First-principles data

Formula & Symmetry & System & Functional & Result & experiment \\
\hline
La3AgO5 & P21/m & - & r2SCAN meta-GGA & V/N 17.8 Å³/atom & - \\
Fe$_{12}$Pd$_{4}$N$_{3}$ & No. 229 & - & r2SCAN meta-GGA & V/N 11.7 Å³/atom & - \\
K$_{5}$SiN$_{3}$ & No. 189 & - & r2SCAN meta-GGA & ρ 2.20 g cm⁻³; ΔE vs. competing phases 301 meV per atom; cohesion energy 2.72 eV/atom; DOS(E$_{F}$) 0.26 per eV per atom & - \\
spinel CuV$_{2}$S$_{4}$ & - & (310)-oriented surface & r2SCAN+rVV10 & vacuum work function 5.50 eV & - \\
YBiIrSe$_{5}$ & No. 11 & - & r2SCAN+rVV10 & V/N 25.6 Å³/atom & - \\
PdVF$_{5}$ & No. 136 & - & r2SCAN+U & V/N 13.3 Å³/atom & - \\
NaBO$_{2}$ & No. 167 & - & HSE06 hybrid DFT & calculated band gap 6.04 eV & - \\
MnCoRhSb & No. 216 & - & r2SCAN meta-GGA & maximum on-site magnetic moment 3.88 Bohr magnetons; net magnetization 1.19 T; magnitude of the spin polarization at the Fermi level 100 %; E(lowest non-FM order) − E(FM) 190 meV per magnetic atom & MnCoRhSb (alloy, F-43m): saturation moment per atom 1.375 μB (5 K, SQUID magnetometry) \\
Mn7As3 & P4 & - & r2SCAN+rVV10 & formation enthalpy -0.30 eV/atom & - \\
Pb$_{2}$F$_{3}$ & No. 26 & - & r2SCAN+rVV10 & ρ 9.02 g cm⁻³; ΔE vs. competing phases 22 meV per atom; cohesion energy 4.08 eV/atom; DOS(E$_{F}$) 0.05 per eV per atom & - \\
Bi2CuO6 & P21/c & - & r2SCAN meta-GGA & net magnetic moment μ 0.13 μ_B/atom & - \\
Ta$_{4}$Zn$_{3}$ & No. 191 & without spin polarization & r2SCAN meta-GGA & V/N 15.9 Å³/atom & - \\
NbFeSi & No. 62 & - & DFT (PBEsol) & formation enthalpy -0.69 eV/atom & - \\
BaSnRuO$_{5}$ & No. 160 & - & r2SCAN meta-GGA & ρ 7.10 g cm⁻³; ΔE vs. competing phases 58 meV per atom & - \\
SiSe$_{2}$ & No. 122 & - & HSE06 hybrid DFT & net magnetic moment μ 0.00 μ_B/atom & - \\
Hf$_{3}$CdB$_{4}$ & No. 187 & - & r2SCAN meta-GGA & elastic shear modulus 99 GPa; modulus of elasticity in tension 249 GPa & - \\